Formula  Symmetry  System  Method  Remark  Result  measured
orthorhombic EuZn  No. 62  fixed EuAg cell  PET-OMat-S (machine-learned potential)  -  GH 10.51 GPa; VRH Young's modulus 27.41 GPa; Poisson's ratio (Hill) 0.304; longitudinal wave velocity of the polycrystalline aggregate 2.470 km/s; transverse sound velocity vt of the polycrystalline aggregate 1.310 km/s; ΘD (elastic) 141.1 K  -
orthorhombic CH3Cl3Sn  No. 62  -  r²SCAN+D3(BJ)  -  electron band mass 0.74 m₀  -
rhombohedral Mg3Ga2O6  No. 160  -  LMBJ  doubtful  hole conductivity effective mass (directional harmonic mean) 3.193 m₀  -
orthorhombic Cr2WCo5  No. 65  -  SevenNet-0 (machine-learned potential)  without LO-TO splitting  highest-frequency Γ mode without LO–TO splitting 255 cm⁻¹  -
NaCl3  R-3m  +1% uniaxial strain along [1-100], other dimensions held  DFT-HSE06  -  theoretical electronic band gap 3.67 eV  -
orthorhombic TiNbMoCo  No. 44  -  DFT (LDA)  -  average DOS within approximately ±0.2 eV of the Fermi level 1.173 states/eV per atom; mean carrier speed at the Fermi energy 2.802 10⁵ m/s  -
monoclinic C14H24Si2  No. 12  -  r²SCAN+D3(BJ)-ATM+SOC  doubtful  hole conductivity effective mass (directional harmonic mean) 2.861 m₀  -
hexagonal MoP  No. 194  -  DFT-PBEsol  -  V/N 14.1 Å³ per atom  MoP (P-6m2): volume 14.35 Å³/atom (diffraction)
Rb2TiWN4  I-4  -  DFT-r2SCAN  -  formation energy from the elements -0.99 eV/atom  -
monoclinic Co2Pd2Ni3  No. 8  -  HISS  -  total magnetic moment per atom 1.07 μB per atom  -
monoclinic PdNb2Se6  No. 12  -  rev-vdW-DF2  -  average DOS within approximately ±0.2 eV of the Fermi level 0.543 states/eV per atom  -
tetragonal Cu2HgSiSe4  No. 121  -  DFT-r2SCAN  -  theoretical electronic band gap 0.23 eV  -